Computed values

* CuAu-ordered In₀.₅Ga₀.₅P in P4̄m2, (001)-plane biaxial strain: +1.2%: DFT (PBEsol) lattice constant a 4.037 Å, lattice constant c 5.619 Å, density 4.470 g/cm³, mean distance to the nearest neighbour 2.427 Å, shortest distance from Ga to its first shell of neighbours 2.393 Å, longest distance from Ga to its first shell of neighbours 2.393 Å
* rhombohedral In₇Te₁₀ in R32, (0001)-plane biaxial strain: +1.5%: r2SCAN meta-GGA lattice constant a 15.50 Å, lattice constant c 19.10 Å, density 5.216 g/cm³, mean distance to the nearest neighbour 2.793 Å, shortest distance from Te to its first shell of neighbours 2.743 Å, longest distance from Te to its first shell of neighbours 2.877 Å [observed: unstrained In7Te10 (R32): a = 14.873, c = 18.91 Å (diffraction)]